Simulation summary

We ran MACE-MPA-0 (machine-learned potential) on Ir7RhNi2 (space group P3m1) (+3% uniaxial strain along [0001]) and found that its volume is 14 Å3/atom.
We ran DFT-PBEsol on Yb3InC (space group Pm-3m) (remark: doubtful: two programs disagree under PBEsol) and found that its volume is 24 Å3/atom.
We ran MACE-MPA-0 (machine-learned potential) on Co10Au2In3Bi (space group Pmmm) and found that its volume is 14 Å3/atom.
We ran DFT-PBEsol on YAlGeO5 (space group Pbam) and found that its volume is 11 Å3/atom.
We ran r²SCAN+rVV10 on CsRbBr2Cl4 (space group R-3m) and found that its volume is 31 Å3/atom.
We ran DFT (r2SCAN) on Lu2ZnNi2 (space group Immm) and found that its volume is 17 Å3/atom.
We ran DFT-PBEsol on Fe2Rh5Pt (space group I4/mmm) and found that its volume is 13 Å3/atom.
We ran PET-OMAD-S (machine-learned potential) on LaAuSbBi (space group Pmm2) (-1% uniaxial strain along [001]) and found that its volume is 26 Å3/atom.
We ran PET-OMAD-S (machine-learned potential) on Li4Zn3 (space group P6/mmm) and found that its volume is 16 Å3/atom.
When Cu3Pb (space group Pmmn) is calculated with DFT (r2SCAN), the volume is 16 Å3/atom.
We ran GAM on NaIn2I3 (space group Immm) and found that its volume is 45 Å3/atom.
We ran PET-OMat-S (machine-learned potential) on TiRhCoPb (space group R3m) and found that its volume is 16 Å3/atom.
When TaNbN2 (space group Cm) (at 6 GPa) is calculated with DFT-PBEsol, the volume is 13 Å3/atom.
We ran hybrid DFT (HSE06) on SrAs2Se3S (space group P1) (P1 order with 41% unlike pairs) and found that its volume is 29 Å3/atom.
As measured, C22H12N2O2S (P-1) at ambient pressure has a volume of 10.21 Å³/atom (173 K, diffraction). We ran rVV10 on C22H12N2O2S (space group P-1) (at 0.5 GPa) and found that its volume is 10 Å3/atom.
When Sc3SiSe2 (space group C2/m) (Immm order) is calculated with DFT-PBEsol, the volume is 20 Å3/atom.
When CsH3Zn2S2O10 (space group C2/m) is calculated with DFT (r2SCAN), the volume is 13 Å3/atom.
When CuZn5O6 (space group P3m1) is calculated with DFT-PBEsol (remark: doubtful: the cell isn't fully relaxed), the volume is 12 Å3/atom.
When MgZn2HgSe4 (space group Ama2) is calculated with PET-OMAD-S (machine-learned potential), the volume is 25 Å3/atom.
When Zr2MnIn (space group P4/mmm) (at 7.5 GPa) is calculated with PET-OMat-S (machine-learned potential), the volume is 18 Å3/atom.
When In2Ge2O7 (C2/m) is measured, the volume is 12.73 Å³/atom (300 K, diffraction). We ran PET-OMat-S (machine-learned potential) on thortveitite-type indium germanate and found that its volume is 13 Å3/atom.
When Ni2PdCu6Sn3 (space group Imm2) (at 20 GPa) is calculated with DFT (r2SCAN), the volume is 13 Å3/atom.
When Au4Zn2Al (space group I4/mmm) (+0.8% biaxial strain in the (001) plane) is calculated with AM05 (remark: doubtful: it relaxed to a cell whose proportions differ from the given one's by over 8%), the volume is 17 Å3/atom.
We ran DFT-PBEsol on Ti7Sb (space group I4/mmm) and found that its volume is 17 Å3/atom.